Calculated properties

[vdW-DF] scheelite-type YAsO4 in I41/a, (001) surface, 8.4 Å film: electron affinity = 3.36 eV
[PET-OMat-S (machine-learned potential)] Co9 Nb2 W1 in R3m: volume = 11.9 Å³ per atom
[MACE-MPA-0+D3(BJ) (machine-learned potential)] ordered Na₀.₅Li₀.₅Ta₀.₅Nb₀.₅O₃ in C2: formation energy = -2.69 eV per atom
[EAM (force field)] Co2 Fe3 Pd1 (100) surface in Cmmm, t_film = 6.0 Å: surface energy = 1.65 J/m²
[PBE+D3(BJ)] ordered In₀.₇₅Ga₀.₂₅Se₀.₇₅S₀.₂₅ in P3m1: lattice constant a = 3.918 Å, lattice constant c = 16.40 Å
[GGA-PBE] Hf3ZrSe8 in P-3m1, neutral Hf vacancy (site 1 of 2), 36-atom cell (remark: doubtful: the moment doesn't fit the electron count, so bands are partly filled on this k-mesh): net spin moment of the cell = 2.123 μB, largest spin moment on one atom = 0.369 μB
[GGA-PBE] Al1 Cu2 Ni1 in P3m1: elastic constant C13 = 86.58 GPa, elastic constant C33 = 262.7 GPa, elastic constant C44 = 54.79 GPa, Poisson's ratio (Hill average) = 0.323, longitudinal speed of sound in a polycrystal = 5.391 km/s, transverse speed of sound in a polycrystal = 2.757 km/s
[GGA-PBEsol] ordered Zr₀.₅Ti₀.₅Si in P2₁/m: density of states within about 0.2 eV of the Fermi level = 0.308 states/eV per atom
[r²SCAN] beta-SiC (110) surface, hydrogen-terminated film, 9.2 Å thick: electron affinity = 2.86 eV
[SevenNet-l3i5 (machine-learned potential)] MgInGaO4 in Imma: volume = 12.0 Å³ per atom
[GGA-PBE] Cd1 O6 Zn5 in P3m1, indium incorporated on the zinc sublattice (InZn) (site 2 of 5), dopant: In, 6.67%: lattice constant a = 3.358 Å, lattice constant c = 16.46 Å, mean distance from the doped site to its 4 nearest neighbours = 2.117 Å, change in volume per atom = 2.187 %
[rigid-ion Morse (force field)] SiO2 in I-4, (110) surface, 12.5 Å film (remark: doubtful): surface energy = 1.78 J/m² [expt.: SiO2 (amorphous): mean surface energy 0.26 J/m² (296 K, total surface energy (enthalpy), heat of solution)]
[PBE+D3(BJ)] TiVTe4 in P2/m, sheet, 2 layers: density of states within about 0.2 eV of the Fermi level = 0.577 states/eV per atom, spin polarisation near the Fermi level = 34.95 %, largest spin moment on one atom = 1.229 μB
[LDA] molybdite (MoO₃), two-dimensional crystal, 2L: ionization potential = 8.55 eV [expt.: MoO3 (Pnma): ionisation energy 9.5 eV]
[PBE+D3(BJ)] Nb1 Se1 Te1 in P6₃mc, two-dimensional crystal, 5L (remark: doubtful): work function = 5.01 eV
[GGA-PBE] ordered In₀.₅Al₀.₅P₀.₅Sb₀.₅ in P1, silicon incorporated on the aluminum sublattice (SiAl) (site 3 of 3), 1 out of 6: lattice constant a = 4.285 Å, lattice constant b = 7.460 Å, lattice constant c = 11.28 Å, mean distance from the doped site to its 4 nearest neighbours = 2.463 Å, change in volume per atom = -0.047 %
[PBE+D3(BJ)] MgZnCl4 in C2/m, sheet, 1 layer: electron affinity = 3.05 eV
[GGA-PBE] wurtzite CdTe (101̄0) surface, t_film = 16.1 Å: theoretical smallest direct gap = 1.075 eV [expt.: CdTe (P63mc): band gap 1.47 eV (film, UV-Vis absorption)]
[MACE-MPA-0 (machine-learned potential)] ordered HfGe₀.₅Si₀.₅O₄ in C2/m: shear modulus (Hill average) = 115.7 GPa, Young's modulus (Hill average) = 293.8 GPa, highest zone-centre vibration of the computed cell = 801.8 cm⁻¹, Poisson's ratio (Hill average) = 0.270, longitudinal speed of sound in a polycrystal = 6.952 km/s, transverse speed of sound in a polycrystal = 3.903 km/s
[SevenNet-0 (machine-learned potential)] SrNi2As2 in I4/mmm: volume = 18.0 Å³ per atom
[GGA-PBE] Co7 Ge6 Zr4 in Im3̄m, tantalum incorporated on the zirconium sublattice (TaZr), 1 out of 8: density of states within about 0.4 eV of the Fermi level = 0.578 states/eV per atom
[r²SCAN] ilmenite-type CdGeO₃, antimony incorporated on the cadmium sublattice (SbCd), dopant: Sb, 25%: net spin moment of the cell = 0.965 μB, largest spin moment on one atom = 0.154 μB
[GGA-PBE] Al1 La1 O3 (100) surface in I4/mcm, t_film = 8.1 Å: theoretical band gap = 3.69 eV [expt.: bulk Al1 La1 O3 (perovskite): band gap 5.6 eV (d-state bandgap)]
[r²SCAN+rVV10] Ge2 Ni1 Pt1 (010) surface in Pmc2₁, t_film = 6.1 Å (remark: doubtful: it includes the strain energy of another functional's geometry): surface energy = 1.98 J/m²